## Tl2Sm (space group Cmmm)
r2SCAN results
energy of formation: -0.42 eV per atom

## Be6Cd23CaSe30 (space group P1)
HSEsol results
volume: 25.3 Å³ per atom

## tristrontium aluminate (Sr3Al2O6) (space group R3)
r2SCAN results
energy of formation: -3.19 eV per atom
expt.: Sr3Al2O6 (Pa-3): formation enthalpy -3544.7 kJ/mol, or -3.3398 eV/atom (298 K)

## elpasolite YNaCs2Br6 (space group Fm-3m)
r2SCAN+rVV10 results
volume: 35.2 Å³ per atom
expt.: volume 36.12 Å³/atom (diffraction)